Simulation summary

| compound | space group | theory | electronic band gap at the HSE06 level [eV] | experimental value |
|---|---|---|---|---|
| CaCeBi2O6 | P2/m | HSE06 | 2.71 | - |
| CuF4Mg | Cmmm, No. 65 | HSE06 | 4.28 | - |
| MnO6PbSb | P312, No. 149 | HSE06 | 0.00 | - |
| ilmenite-type O3SnTi | R-3, No. 148 | HSE06 | 1.96 | band gap 1.82 eV (powder, diffuse reflectance) |